Calculated properties

Formula, Symmetry, Method, Remark, E_f [eV/atom], measured
ScCs3Br6, Fm-3m, DFT (PBEsol), -, -1.90, -
SnGa2MgO6, P-3m1, r2SCAN+D3(BJ), -, -2.15, -
SnIn2O, P6_3/mmc, DFT (r2SCAN), -, -0.47, -
CCl3F, Pnma, HSE06+D3(BJ), doubtful: it includes the strain energy of another functional's geometry, -0.69, -
Ru5MoSi4, P4/mmm, rev-vdW-DF2, doubtful: it includes the strain energy of another functional's geometry, -0.48, -
Cu2GeS3, Imm2, DFT (PBEsol), -, -0.37, "Cu2GeS3 (Cc): formation enthalpy = -213.7 kJ/mol (298 K, EMF with Cu4RbCl3I2 solid electrolyte)"
Cu2Ca2BaSi2, R-3m, MACE-MPA-0 (machine-learned potential), -, -0.33, -
Al5NiCoTa, Pmm2, SCAN, doubtful: it includes the strain energy of another functional's geometry, -0.36, -